Simulation summary

Ba1 N3 Ni1 Np1 in Cmcm by r²SCAN → theoretical density 8.57 g/cm3, atomization energy per atom 5.21 eV per atom, electronic DOS g(E_F) 0.192 per eV per atom
As1 Cs1 Mg1 in P4/nmm by HSE06 → computed VBM–CBM gap 1.87 eV
VBeB2 in Cmcm by r²SCAN → theoretical density 4.40 g/cm3, atomization energy per atom 5.75 eV per atom, electronic DOS g(E_F) 0.40 per eV per atom
Br3 Mo1 in P6̄2m by r2SCAN+rVV10 → theoretical density 4.91 g/cm3, atomization energy per atom 3.35 eV per atom; vs lab value: Br3 Mo1 (phase not stated): density = 4.89 g/cm³
Mg1 Si1 Te3 in C2/m by HSE06 → computed minimum direct band gap 1.89 eV
monoclinic double perovskite Sr₂CoIrO₆ in C2/m by HSE06 → E_g^HSE06 1.29 eV
BiF3 in I-4 by HSE06 → computed minimum direct band gap 5.67 eV
As1 Ni9 in P4/m by GGA-PBE → net magnetic moment μ 0.36 μB/atom
Ag2 C6 Cu2 N6 Ra1 in Immm by r²SCAN → atomic volume 20.3 Å^3/atom
Al1 Cu2 Li1 in Fm3̄m by PET-MAD corrected by r2SCAN → volumetric enthalpy of fusion (based on cold-crystal density) 1.37 kJ/cm³
F4 Mg1 Na2 in Cmmm by r²SCAN → atomic volume 13.4 Å^3/atom
marcasite-type NiSe₂ by r²SCAN → atomic volume 18.6 Å^3/atom; vs lab value: NiSe2 (Pa-3): volume = 17.67 Å³/atom (diffraction)
Ba1 Cu1 O6 Si2 in P4/mmm by r²SCAN → maximum local magnetic moment 0.67 Bohr magnetons, volume magnetization μ_0M 0.00 T, energy by which FM order is favored over the best competing order -8 meV per magnetic atom
In1 Na3 S3 in C2/c by r2SCAN+rVV10 → net magnetic moment μ 0.00 μB/atom
LiNiO2 in I41/amd by r2SCAN+U → theoretical density 4.86 g/cm3, energy relative to competing phases 8 meV/atom; vs lab value: LiNiO2 (layered, R-3m): density = 4.8 g/cm³ (theoretical (crystallographic) density)
C3 Cl4 S2 in Pc by r2SCAN+D4 → theoretical density 1.97 g/cm3, energy relative to competing phases 146 meV/atom
Ga3 Ir3 Mo1 Ti2 in P6₃/mcm by GGA-PBE → bulk modulus K 200 GPa
Ag1 Cl3 Ni1 in R3c by r²SCAN → theoretical density 4.59 g/cm3, energy relative to competing phases 63 meV/atom, atomization energy per atom 3.12 eV per atom
F6 Mn1 Ru1 in R3̄ by r2SCAN+U → theoretical density 4.24 g/cm3, energy relative to competing phases -61 meV/atom
Hg1 Pd1 S2 in Pnnm by r2SCAN+rVV10 → computed VBM–CBM gap 1.05 eV
Cl6 Co2 Pd1 in P3̄m1 by PBE0 → PBE0 band gap 3.05 eV
La3Al2 in P-3m1 by r²SCAN → atomic volume 31.1 Å^3/atom
Rb2NaVO4 in Cmc21 by r²SCAN → heat of formation -2.33 eV per atom
Cr1 Mg1 Mn3 O8 in Cm by r2SCAN+U → computed VBM–CBM gap 1.00 eV
As3 H1 Mg5 in R3m by r2SCAN+rVV10 → net magnetic moment μ 0.00 μB/atom
Al2 Y1 in Fd3̄m by GGA-PBE → computed VBM–CBM gap 0.00 eV; vs lab value: band gap = 0 eV (a metal, no gap)
Eu1 O8 P2 Si1 in C2/m by the free ion's multiplets → effective magnetic moment of the free f ion at 300 K 7.9 Bohr magnetons
B1 H1 O2 in P2₁2₁2₁ by DD-r2SCANH → computed VBM–CBM gap 11.10 eV
CsMn2(PO4)2 in I-4 by r²SCAN → heat of formation -2.29 eV per atom
Ir3 Si5 Y2 in Cmc2₁ by r²SCAN → heat of formation -0.89 eV per atom
SmMgIn in P-62m by r²SCAN → shear modulus of elasticity 41 GPa, Young's modulus 100 GPa
rhombohedral LaWN₃ by r2SCANh → net magnetic moment μ 0.00 μB/atom